Computed values

cadmium zinc sulfide Cd<sub>4</sub>ZnS<sub>5</sub> (space group Imm2) / Stillinger-Weber (force field) / mean atomic volume 23.7 A^3/atom
TiSiC<sub>2</sub> (space group R3m), +2% [0001] uniaxial strain / GW (G₀W₀@PBE) / calculated direct gap E<sub>g</sub>,dir 1.846 eV
SnGe2N4 (space group Imma), +0.75% biaxial strain in the (001) plane / DFT (PBE) / m<sub>h</sub>* (harmonic average over directions) 0.728 m_e / strain energy 1.184 meV atom⁻¹ / mean in-plane stress (negative in compression) 2.357 GPa
CsNaO8I2 (space group R-3m) / SevenNet-l3i5+D3(BJ) (machine-learned potential) / enthalpy of formation -0.79 eV per atom
Pt3Cu3Al2 (space group R-3m) / EAM (force field) (remark: doubtful: it relaxed to a cell whose proportions differ from the given one's by over 8%) / C11 150.2 GPa / C12 108.6 GPa / C13 72.66 GPa / C33 180.9 GPa / C44 1.24 GPa
hexagonal LiO (space group P6<sub>3</sub>/mmc) / GW (G₀W₀@PBE) / calculated band gap 5.32 eV; vs expt.: optical gap = 3.0 eV (powder, 295 K, UV/Vis diffuse reflectance)
ZrTi<sub>3</sub>Si<sub>2</sub>Ge<sub>2</sub> (space group Pm) / r2SCAN meta-GGA / mean atomic volume 16.1 A^3/atom
strontium cobalt oxide SrCo<sub>3</sub>O<sub>4</sub> (space group P1) / PBE+U / magnetic moment per atom 0.00 μB per atom